First-principles data

| Formula | Symmetry | System | Functional | Remark | Result | measured |
|---|---|---|---|---|---|---|
| Ta2O5 | C2 | (100) surface | band alignment in G0W0 (on r2SCAN's bands) | the crystal distorts in a learned potential | G0W0 ionization potential 10.74 eV; G0W0 electron affinity of the most stable surface 6.83 eV | Ta2O5 (phase not stated): electron affinity = 3.2 eV |
| Sr4Nd4Ga3AlO16 | P1 | (010) surface, against: CdTe | band alignment in G0W0 (on r2SCAN's bands) | a learned potential puts a cut that couldn't be used 0.14 J/m² lower; 4f levels left out | G0W0 ionization potential 7.65 eV; G0W0 electron affinity 1.65 eV; G0W0 conduction band offset relative to CdTe for the most stable surface 2.84 eV; hole barrier height Φ_h from CdTe (G0W0, most stable facet) 1.36 eV; limiting band-offset barrier for carriers from CdTe (G₀W₀) 1.36 eV | - |
| MoSnO4F2(010) slab | P-1, no. 2 | - | band alignment in G0W0 (on r2SCAN's bands) | - | G0W0 ionization potential 10.72 eV; G0W0 electron affinity of the most stable surface 5.87 eV | - |
| UV2O10Se(10-1) slab | P-1, no. 2 | - | band alignment in G0W0 (on r2SCAN's bands) | - | G0W0 ionization potential 9.13 eV; G0W0 electron affinity 5.38 eV | - |
| HgLi2Cl4(010) slab | Cmmm, no. 65 | - | band alignment in G0W0 (on r2SCAN's bands) | about 0.6 eV less on a face of like energy | G0W0 ionization potential 8.44 eV; G0W0 electron affinity of the most stable surface 3.83 eV | - |
| Nb3Ag2O7F3(100) slab | P2_1, no. 4 | - | band alignment in G0W0 (on r2SCAN's bands) | - | G0W0 ionization potential 9.34 eV; G0W0 electron affinity 6.09 eV | - |
| AlSb(110) slab | - | - | band alignment in G0W0 (on r2SCAN's bands) | - | G0W0 ionization potential 5.70 eV; G0W0 electron affinity of the most stable surface 3.72 eV | ionisation energy = 5.22 eV ((110) face), electron affinity = 3.65 eV (single crystal, (110) face, photoelectric threshold minus gap) |
| AcNaTe2(0001) slab | R-3m, no. 166 | - | band alignment in G0W0 (on r2SCAN's bands) | about 0.9 eV more on a face of like energy | G0W0 ionization potential 4.94 eV; G0W0 electron affinity of the most stable surface 2.17 eV | - |
| Ba8K4SbAs3O4(001) slab | Pm, no. 6 | - | band alignment in G0W0 (on r2SCAN's bands) | - | G0W0 ionization potential 2.64 eV; G0W0 electron affinity 0.52 eV | - |
| LiGeSe2 | P21/c | (100) surface, against: water | band alignment in G0W0 (on r2SCAN's bands) | about 1.4 eV more on a face of like energy | G0W0 ionization potential 6.22 eV; G0W0 electron affinity 3.49 eV; G0W0 driving force for oxygen evolution at pH 7 0.97 eV | - |
| Cs3AuI2 | P-3m1 | (10-12) surface, against: Si | band alignment in G0W0 (on r2SCAN's bands) | - | G0W0 ionization potential 6.25 eV; G0W0 electron affinity 0.97 eV; electron barrier height Φ_e from silicon at the most stable surface calculated with G0W0 3.65 eV; VBO relative to Si (G_0W_0, lowest-energy facet, positive for a VBM below that of Si) 0.31 eV; quasiparticle barrier height min(Φ_e, Φ_h) from Si at the G_0W_0 level 0.31 eV | - |
| Ta3InCdHgTl2O14(010) slab | C2/c, no. 15 | - | G0W0@r2SCAN, with the vacuum from r2SCAN | from the mean of two faces 0.6 eV apart; a learned potential puts a cut that couldn't be used 0.16 J/m² lower | G0W0 ionization potential 8.48 eV; G0W0 electron affinity 6.16 eV | - |